Simulation summary

BN, sheet; HSE06@PBE; ionization potential (IP): 6.62 eV
L12 TiPd3 [Pm-3m, #221], Zr_{Ti}, 1-in-8 replacement; vdW-DF-cx; density of states N(E) averaged over approximately E_F ± 0.4 eV: 0.358 states/eV per atom
Mg3CdZn2Se6 [P3m1], neutral Mg vacancy (site 2 of 3), 36-atom cell; r2SCAN; average displacement of first-nearest-neighbor atoms away from the defect site: -0.110 Å; largest host-atom relaxation distance: 0.156 Å
LiNbO3-type lithium tantalate, neutral Li_{i}, 40 atoms/cell; HSE03; calculated maximum gap around the Fermi energy: 4.487 eV; calculated energy of the lowest unoccupied state relative to the highest occupied state: 0.000 eV; net μ_spin per cell: 1 μ_B; highest spin magnetic moment among all atomic sites: 0.098 μ_B [experimental value: undoped LiTaO3 (R3c): band gap = 4.5 eV (UV absorption edge)]
GeBi2Te4 [R-3m, #166], atomically thin sheet, layer number N = 1; rev-vdW-DF2; ionization potential (IP): 5.39 eV
PdNiGe(100) slab [P4/nmm, #129], 9.1-Å-thick slab; rev-vdW-DF2 (remark: doubtful: it includes the strain energy of another functional's geometry); surface formation energy: 1.74 J/m^2
orthorhombic silver indium sulfide(010) slab, 8.2-Å-thick slab; r2SCAN; surface formation energy: 0.42 J/m^2
CoCu3(111) slab [Pm-3m, #221], 8.2-Å-thick slab; SevenNet-0 (machine-learned potential); surface formation energy: 1.42 J/m^2
monoclinic gallium(III) oxide(100) slab, 17.9-Å-thick slab; revPBE+D3(BJ); calculated minimum direct band gap: 2.342 eV [experimental value: bulk Ga2O3 (β, monoclinic, C2/m): smallest direct gap = 4.76 eV]
GeSiN2O(010) slab [Cc, #9], 5.6-Å-thick slab; PBE+D3(BJ); ionization potential (IP): 6.39 eV
GaAl3O6 [R3], neutral Ga vacancy, 40-atom cell, from the pure elements; PBE+D4 (remark: doubtful: it includes the strain energy of another functional's geometry); formation enthalpy: 9.01 eV
HgTe (mercury telluride) [F-43m, #216]; PET-MAD-S 1.6 (machine-learned potential); K_0: 38 GPa [experimental value: bulk modulus = 42.3 GPa (zincblende)]